Simulation summary

spiroffite-type Co2Te3O8 / r2SCAN+U / K_0 53 GPa [observed: bulk modulus 40 GPa (powder, synchrotron X-ray diffraction in neon)]
PbFe2PaO8 [I-4m2] / r2SCAN+U / magnetic moment 0.01 μ_B/atom
Sc5Pt9Si7 [P-6] / r2SCAN / NN Pt–Si separation 2.34 Å / NN Sc–Si separation 2.78 Å
Sc2CSe [P6_3/mmc] / r2SCAN / Sc-3d N(E_F) per eV per Sc atom 0.068 / C-2p N(E_F) per eV per C atom 0.023 / Se-4p N(E_F) per eV per Se atom 0.038